Calculated properties

When AgAlO2 (P63/mmc) is measured, the volume is 11.09 Å³/atom (diffraction).
Q: What does HSE06 give for silver aluminate (space group P3m1)?
A: The cell volume per atom is 11 Å^3/atom.

Task: estimate the PBEsol result for MgCd4S5 (space group R3m) (-1.2% biaxial strain in the (11-20) plane).
Answer: cell volume per atom 24 Å^3/atom

Q: What does optB88-vdW give for MnGaGe (space group P4/nmm)?
A: The cell volume per atom is 15 Å^3/atom.

Q: What does r2SCAN+SOC give for HfPd2 (space group P6/mmm)?
A: The cell volume per atom is 17 Å^3/atom.

Task: estimate the HSE06 result for InTiZnGa (space group Pmmm).
Answer: cell volume per atom 17 Å^3/atom

Q: What does rSCAN give for antiperovskite Mg3NSb?
A: The cell volume per atom is 16 Å^3/atom.

Q: What does PBEsol give for Mn6Bi3SeS2 (space group C2/m)?
A: The cell volume per atom is 18 Å^3/atom.

Task: estimate the PET-OMAD-S (machine-learned potential) result for Pd4TeSe7 (space group P3m1).
Answer: cell volume per atom 20 Å^3/atom

Task: estimate the r2SCAN result for Li3SbSe3S (space group Cm).
Answer: cell volume per atom 24 Å^3/atom

Task: estimate the MS-PBEl result for Li7AgO4 (space group P-43m).
Answer: cell volume per atom 9 Å^3/atom

Q: What does PET-OMat-S (machine-learned potential) give for MgZn2Te3 (space group Cmc21)?
A: The cell volume per atom is 31 Å^3/atom.

Task: estimate the r2SCAN result for MgCdZn2S4 (space group I-42m).
Answer: cell volume per atom 22 Å^3/atom

Q: What does PET-OMat-S (machine-learned potential) give for InGaAl2P2Sb2 (space group P2)?
A: The cell volume per atom is 27 Å^3/atom.

Q: What does PET-OMAD-S (machine-learned potential) give for CaCu2Au3 (space group P6/mmm)?
A: The cell volume per atom is 18 Å^3/atom.

Task: estimate the HSE06+D3(BJ) result for YZnPS (space group R-3m).
Answer: cell volume per atom 21 Å^3/atom

Q: What does PET-OMat-S (machine-learned potential) give for PbGe2Si7 (space group R3m)?
A: The cell volume per atom is 23 Å^3/atom.

Measurements on V3Au (Pm-3m) find a volume of 15.57 Å³/atom (diffraction).
Task: estimate the PBEsol result for A15 V3Au (space group Pm-3n).
Answer: cell volume per atom 14 Å^3/atom

Q: What does PBEsol give for VNiAs (space group P-62m)?
A: The cell volume per atom is 13 Å^3/atom.

Task: estimate the HISS result for TaRuNiCu (space group Pmmm).
Answer: cell volume per atom 13 Å^3/atom

Task: estimate the BEEF-vdW result for CaLa2Ga3 (space group P4/mmm) (+1.2% [001] uniaxial strain).
Answer: cell volume per atom 27 Å^3/atom

Task: estimate the PET-OMat-S (machine-learned potential) result for NbNi2 (space group Immm).
Answer: cell volume per atom 13 Å^3/atom

Q: What does HSE06 give for Al5N2P3 (space group R3m) (-1.6% uniaxial strain along [11-20])?
A: The cell volume per atom is 16 Å^3/atom.

Task: estimate the LDA result for BiSbTe5 (space group Cm).
Answer: cell volume per atom 34 Å^3/atom

Q: What does r2SCAN give for Pb4Mg2S3Se3 (space group C2/m)?
A: The cell volume per atom is 25 Å^3/atom.